Formula	Space group	Case	observed	Method	Result
LaTaSiO6	P-1, No. 2	treated as non-magnetic	-	DFT (PBE)	theoretical min. direct gap 3.15 eV
Cs5BiSnTe3	P1	-	-	HSE06 hybrid DFT	theoretical min. direct gap 1.09 eV; calculated density 3.99 g/cc
CdSO3	P2_1/c, No. 14	-	-	HSE06 hybrid DFT	theoretical min. direct gap 5.24 eV
Sr2BN2(N3)	R-3m, No. 166	-	-	HSE06 hybrid DFT	theoretical min. direct gap 3.69 eV
K2CuRhCl6	P4/mnc	-	-	HSEsol	theoretical min. direct gap 2.17 eV; calculated density 3.44 g/cc; E_hull (compound itself excluded from the hull) 28 meV atom⁻¹
Cs2RbSrBr5	P2_1, No. 4	-	-	r2SCAN meta-GGA	theoretical min. direct gap 4.79 eV
CuTaS3	Pnma, No. 62	-	band gap = 1.24 eV (photoluminescence)	HSE06 hybrid DFT	theoretical min. direct gap 1.06 eV
(C2H5N2S2)(SCN)	P1	-	-	r²SCAN+D4	theoretical min. direct gap 2.36 eV